First-principles data

crystal	symmetry	system	measured	theory	remark	volume [Å³ per atom]
NbTi$_3$Si$_4$	Pmmm, #47	-	-	PET-OMAD-S (machine-learned potential)	-	14.5
MnFe$_2$Ni	Pmmm, #47	-	-	PBE	doubtful	11.3
NaZnHI$_2$	Pmmm, #47	-	-	LDA	-	23.1
WTa$_3$SSe$_7$	P3m1, #156	-	-	rev-vdW-DF2	-	21.4
FeNiO2	P4/mmm	-1.5% biaxial strain in the (001) plane	-	MACE-MPA-0 (machine-learned potential)	-	10.1
Ba2LaTaO6	Pmm2	-	-	PBEsol	-	17.7
InGa$_2$N$_3$	R3, #146	-	-	SevenNet-0 (machine-learned potential)	-	13.1
4H-silicon carbide	-	+1.6% (0001) biaxial strain	unstrained SiC (R3m): volume = 10.33 Å³/atom (diffraction)	GFN1-xTB (tight binding)	-	11.6
MoIr$_3$	Pm$\bar{3}$m, #221	-	MoIr3 (P63/mmc): volume = 14.29 Å³/atom (diffraction)	MS2	-	14.2
BaZrPb$_2$Se$_7$	Imma, #74	under 3 GPa pressure	-	SevenNet-l3i5 (machine-learned potential)	-	29.6
rock-salt ScS	Fm-3m	-	volume = 17.23 Å³/atom (diffraction)	MACE-MPA-0 (machine-learned potential)	-	17.6
pyrargyrite (silver thioantimonite)	-	-1.6% (0001) biaxial strain	unstrained Ag3SbS3 (R3c): volume = 21.94 Å³/atom (diffraction)	PBEsol	-	21.2
tausonite (STO)	-	-	volume = 11.85 Å³/atom (diffraction)	PBE	-	12.2
BaSrZr$_2$O$_6$	Imm2, #44	uniaxial [001] strain of +2.4%	-	SevenNet-l3i5 (machine-learned potential)	-	15.0
Mn$_6$Cd$_2$CN	P4/mmm, #123	-	-	PBE	-	13.0
InGa$_5$As$_5$Sb	P3m1, #156	-1.2% (0001) biaxial strain	-	r2SCAN	-	24.3